Computed values

Within a Pourbaix diagram (r2SCAN, with tabulated energies of ions and oxides), Ti₃C (space group Immm, #71) (pH: 1) is found to have an aqueous decomposition free energy ΔG_pbx at 0.3 V and pH 1 of 3.82 eV per atom, a dissolved plus gaseous atom fraction on an O- and H-free basis (pH = 1, E = 0.3 V) of 100 % and a volume ratio of oxygen-containing solid products to the parent phase at pH 1 and 0.3 V of 0.0.